DFT results

compound	space group	case	method	remark	atomic volume [Å^3/atom]	lab value
CaRuIrSi2	I-4m2	-	MACE-MPA-0 (machine-learned potential)	-	17.1	-
RbBaP	F-43m	-	DFT (r2SCAN)	-	39.3	-
Li3TeH	Pm-3m	-	r2SCAN+rVV10	-	14.6	-
GaIn3PAs3	Pmm2	-	AM05	-	26.2	-
A15 Nb3Sn	Pm-3n	+2% uniaxial strain along [111]	DFT (LDA)	-	18.1	unstrained Nb3Sn (Pm-3n): volume 18.42 Å³/atom (diffraction)
Ag2HgGeS2Te2	Fmm2	-	BEEF-vdW	-	29.7	-
zinc-blende MgS	-	-	AM05	-	22.7	MgS (Fm-3m): volume 17.61 Å³/atom (diffraction)
Sr2IrZn	R3m	-	hybrid DFT (HSE06)	-	33.2	-
RhAgCu4	F-43m	-	DFT (PBEsol)	-	12.6	-
AlB2-type WB2	-	-	r2SCAN+D3(BJ)-ATM+SOC	-	8.7	volume 8.03 Å³/atom (diffraction)
VAsO5	P4/nmm	-	vdW-DF2	-	13.6	VAsO5 (P21/c): volume 11.92 Å³/atom (298 K, diffraction)
YTi2Mn3	P4/mmm	-	DFT (r2SCAN)	doubtful	17.9	-
PdZnAgCu	P4mm	-	hybrid DFT (HSE06)	doubtful: it relaxed to a cell whose proportions differ from the given one's by over 8%	14.7	-
ordered In0.6Al0.4As	R3m	+4.5% uniaxial strain along [0001]	hybrid DFT (HSE06)	-	26.9	-
Ag2Cu3	C2/m	-	PET-OMat-S (machine-learned potential)	-	14.4	-
Sc3InO4Cl2Br2	Fmm2	-	MACE-MPA-0+D3(BJ) (machine-learned potential)	-	19.6	-
Au2Ge2BiSb	Pm	-0.5% uniaxial strain along [001]	r2SCAN+SOC	-	22.9	-
LaScPtSi2	I-4m2	-	DFT (r2SCAN)	-	19.8	-
Fe7Al2	P-3m1	-	hybrid DFT (HSE06)	-	12.7	-
V5Al	Cmmm	at 10 GPa	DFT (r2SCAN)	-	12.9	-
NaAgCl2	P-4m2	-	PET-OMat-S (machine-learned potential)	-	28.9	-
Co3IrPt8	C2/m	-	DFT (PBEsol)	-	14.0	-
Ga3AlPAs3	Amm2	-	DFT (LDA)	-	21.6	-
PbBiO2F	P21/m	-	hybrid DFT (HSE06)	-	18.4	-
Pb2ClF5	I4mm	-	DFT (PBEsol)	-	24.3	-
Y4Ru3Pd	P4/mmm	-	DFT (PBEsol)	-	19.3	-
LiBiOSe	P4/nmm	-1.5% biaxial strain in the (001) plane	DFT (r2SCAN)	-	17.5	-
Cs2PoBrCl5	I4mm	+1% biaxial strain in the (100) plane	DFT (LDA)	-	30.7	-
Bi2Sn3Sb6	R3m	-	DFT (r2SCAN)	-	31.0	-
AuInSTe	Cc	-	MACE-MPA-0 (machine-learned potential)	-	31.5	-
Nb5VMo2	C2	-4.5% uniaxial strain along [100]	DFT (PBEsol)	-	16.2	-
Cs2ScAlTe4	C2	-	DFT (r2SCAN)	-	43.8	-